Sn2HfGeP4 (Cm, no. 8)
functional: PET-OMAD-S (machine-learned potential)
enthalpy of formation: -0.03 eV/atom

SnGeTe4 (P-3m1, no. 164)
functional: MACE-MPA-0 (machine-learned potential)
remark: doubtful: it includes the strain energy of another functional's geometry
enthalpy of formation: -0.05 eV/atom

Sn2C3 (R-3m, no. 166)
functional: PET-OMat-S (machine-learned potential)
remark: doubtful: it includes the strain energy of another functional's geometry
enthalpy of formation: 1.07 eV/atom

beta-Si3N4 (P63/m)
functional: rVV10
remark: doubtful: it includes the strain energy of another functional's geometry
enthalpy of formation: -1.14 eV/atom
observed: formation enthalpy -828 kJ/mol, or -1.226 eV/atom (powder, 298.15 K, fluorine combustion calorimetry)

Mo3WS4Se4, 2D form
functional: DFT-PBE
remark: doubtful: it includes the strain energy of another functional's geometry
enthalpy of formation: -0.74 eV/atom

TiIrCo2Si4 (Pm, no. 6)
functional: SevenNet-l3i5 (machine-learned potential)
enthalpy of formation: -0.47 eV/atom

Fe12As3P4 (P-6, no. 174)
functional: DFT-PBE
enthalpy of formation: -0.29 eV/atom

Ca2Ir2O5 (Pbam, no. 55)
functional: DFT-PBEsol
enthalpy of formation: -1.63 eV/atom